TiOHCl (space group Pmm2), (001)-plane biaxial strain: -1.6%
functional: GGA-PBEsol
V/N: 11.7 A^3/atom

SnPbBa₂O₆ (space group P4/mmm), +1.5% strain along [100], no Poisson relaxation
functional: MACE-MPA-0 (machine-learned potential)
strain energy: 2.144 meV/atom
axial stress under uniaxial loading (tensile positive): 2.895 GPa

CuAu-ordered In₀.₅Ga₀.₅P
functional: GW (G0W0@LDA)
calculated band gap: 1.32 eV
observed: In0.5Ga0.5P (alloy, F-43m): band gap = 1.9 eV (295 K)

ZnCa₃O₄ (space group P6̄m2)
functional: MACE-MPA-0 (machine-learned potential)
lowest optical-branch frequency at the BZ center (negative for an imaginary mode): 93.90 cm^-1

SnHfSiO6 (space group P2)
functional: LDA
ΔEf: -2.64 eV atom⁻¹

Pb2Cd3S4Se (space group Imm2)
functional: PET-OMat-S (machine-learned potential)
lowest optical-branch frequency at the BZ center (negative for an imaginary mode): -31.50 cm^-1

ordered Sn₀.₅Si₀.₅O₂ (space group Cmmm), +1% strain along [100], no Poisson relaxation
functional: PBE+D3
strain energy: 1.569 meV/atom
axial stress under uniaxial loading (tensile positive): 4.722 GPa

Al₂GaInSb₄ (space group P3m1), P3m1-ordered, unlike-pair fraction 30%
functional: GGA-PBEsol
calculated band gap: 0.00 eV

Al₃GaP₃As (space group R3m), +3% strain along [0001], no Poisson relaxation
functional: LDA
effective mass of electrons: 0.34 m0

RuMoN (space group I4̄m2)
functional: r²SCAN
unit-cell parameter a: 4.140 Å
c-axis lattice parameter: 8.214 Å
crystallographic density Dx: 9.957 g cm⁻³
average nearest-neighbor distance: 2.058 Å
minimum first-shell coordination distance d_min of Ru: 2.074 Å
distance from Ru to its farthest first-shell neighbor: 2.182 Å

BiLa₂MgO₆ (space group R3̄)
functional: r2SCAN+rVV10
V/N: 14.0 A^3/atom

MgHgZn3S5 (space group R3m)
functional: PET-MAD-S 1.6 (machine-learned potential)
ΔEf: -0.97 eV atom⁻¹

beta-Ge3N4 (space group P63/m), +1% biaxial strain in the (0001) plane
functional: PET-OMAD-S (machine-learned potential)
strain energy: 3.061 meV/atom
average in-plane stress (σxx + σyy)/2 (tensile > 0): 3.912 GPa

MoTi₃Si₃Ge (space group Pm)
functional: r2SCAN+rVV10
density of states N(E) averaged over approximately EF ± 0.2 eV: 0.495 states/eV per atom

Al₁₁Ta₂Ti₃ (space group P4mm)
functional: RPBE
calculated band gap: 0.00 eV

double perovskite OsCaBa₂O₆, at a pressure of 12 GPa
functional: GGA-PBEsol
magnetic moment: 0.12 μB/atom